When Fe2AlSi [P4/mmm, #123] (under biaxial strain of -1.2% in the (100) plane) is calculated with MACE-MPA-0 (machine-learned potential), the V/N is 11 Å³ per atom. We ran LDA on chalcopyrite BeSiP2 and found that its V/N is 16 Å³ per atom. We ran HSE06 on Ga3NPAs [Cm, #8] and found that its V/N is 18 Å³ per atom. When Mg2HgZn3Te6 [P3m1] is calculated with r2SCAN+rVV10, the V/N is 31 Å³ per atom. We ran AM05 on PbZn4SSe4 [R3m] and found that its V/N is 25 Å³ per atom. When ZrTaAl [Imma] is calculated with PET-OMAD-S (machine-learned potential), the V/N is 19 Å³ per atom. We ran HSE06+D3(BJ) on TaS2 [R-3m, #166] (uniaxially strained by -2.4% along [1-100]) and found that its V/N is 18 Å³ per atom. In the lab, unstrained TaS2 (Fmm2) shows a volume of 35.06 Å³/atom (diffraction). When GeSbTe3 [R3m, #160] is calculated with optB88-vdW, the V/N is 31 Å³ per atom. We ran r2SCAN+D3(BJ) on Ca2Ga2Se5 [P-3m1] and found that its V/N is 26 Å³ per atom. When RbAuICl [R3m] is calculated with SevenNet-0 (machine-learned potential), the V/N is 52 Å³ per atom. When Fr2AgAsCl6 [Fm-3m, #225] (under biaxial strain of +2.4% in the (001) plane) is calculated with r²SCAN, the V/N is 30 Å³ per atom. We ran HSE06 on RbKAu2SeS [Amm2] and found that its V/N is 32 Å³ per atom.